Simulation summary

r2SCAN+D3(BJ) predicts that SrSnF6 [Fm-3m] has a volume of 20.9 Å³ per atom.
r2SCAN meta-GGA predicts that tetragonal intermetallic CaAl4 [I4/mmm, tetragonal] has a volume of 21.0 Å³ per atom.
r2SCAN meta-GGA gives orthorhombic AlInGe2O7 [Imma, orthorhombic] a volume of 9.9 Å³ per atom.
DFT (PBEsol) predicts that monoclinic Hg3Te2S [C2, monoclinic] has a volume of 28.0 Å³ per atom.
DFT (PBEsol) gives orthorhombic calcium copper silicide (CaCuSi2) [Cmcm, orthorhombic] a volume of 17.9 Å³ per atom.
DFT (PBEsol) gives tetragonal intermetallic Pd5AuBi2 [I4/mmm, tetragonal] a volume of 17.3 Å³ per atom.
MACE-MPA-0 (machine-learned potential) predicts that Ca3SiO [Pm-3m] has a volume of 21.7 Å³ per atom. Measurements on Ca3SiO (Pnma) find a volume of 20.98 Å³/atom (diffraction).
DFT (PBEsol) predicts that Li6S2Se [I4/mmm] has a volume of 16.2 Å³ per atom.
SevenNet-l3i5+D3(BJ) (machine-learned potential) gives triclinic ordered Cd0.375Hg0.625O [P1, triclinic] a volume of 15.1 Å³ per atom.
r2SCAN meta-GGA gives monoclinic lanthanum yttrium scandium oxide (La3Y2ScO6) [C2/m, monoclinic] a volume of 20.4 Å³ per atom.
r2SCAN meta-GGA predicts that orthorhombic intermetallic Pt4NiGa [Cmmm, orthorhombic] has a volume of 14.3 Å³ per atom.
PET-OMat-S (machine-learned potential) predicts that hexagonal gadolinium boride (GdB2) [P6/mmm, hexagonal] has a volume of 12.4 Å³ per atom.
SevenNet-l3i5 (machine-learned potential) predicts that rhombohedral potassium osmium fluoride (KOsF6) [R-3, rhombohedral] has a volume of 15.9 Å³ per atom. As measured, KOsF6 (R-3) has a volume of 15.14 Å³/atom (diffraction).
PET-OMat-S (machine-learned potential) gives monoclinic CdHg2C3N6 [C2/m, monoclinic] a volume of 14.4 Å³ per atom.
DFT (PBEsol) predicts that tetragonal intermetallic NbRh3In2 [P4/mmm, tetragonal] has a volume of 15.9 Å³ per atom.
CHGNet 0.3.0 (machine-learned potential) predicts that cubic cesium potassium nickel fluoride (Cs2KNiF6) [Fm-3m, cubic] has a volume of 18.8 Å³ per atom.
r2SCAN+rVV10+SOC gives orthorhombic hafnium titanium nitride (Hf2Ti2N) [Cmmm, orthorhombic] a volume of 16.4 Å³ per atom.
PET-MAD-S 1.6 (machine-learned potential) predicts that monoclinic yttrium gallium selenide (Y2Ga2Se) [C2/m, monoclinic] has a volume of 22.4 Å³ per atom.
r2SCAN meta-GGA predicts that HgIn2PbCl4 [C2/m] has a volume of 30.1 Å³ per atom.
r2SCAN+D3(BJ) predicts that tetragonal intermetallic Sc4AgCu [P4/mmm, tetragonal] has a volume of 20.1 Å³ per atom.
PET-OMat-S (machine-learned potential) gives monoclinic intermetallic Ni7PdAu6Al2 [C2, monoclinic] a volume of 14.0 Å³ per atom.
PBEsol+U predicts that TiSiO4 [P63mc] has a volume of 20.8 Å³ per atom.
PET-OMat-S (machine-learned potential) predicts that monoclinic ordered HfTe0.25Se0.75 [C2, monoclinic] has a volume of 20.6 Å³ per atom.
r2SCAN meta-GGA predicts that tetragonal intermetallic Ba12Al2Zn [I4/m, tetragonal] has a volume of 52.2 Å³ per atom.